Simulation summary

DFT (LDA) predicts that Sb2SSe2 (#156) (at 3 GPa) has a theoretical lowest direct bandgap of 0.307 eV. When Sb2SSe2 (alloy, Pnma) is measured, the band gap is 1.25 eV (nanostructure, optical absorption).
DFT (LDA) predicts that Sn2SSe3 (#156) ((0001)-plane biaxial strain: +1%) has an atomic volume of 24 Å³ per atom.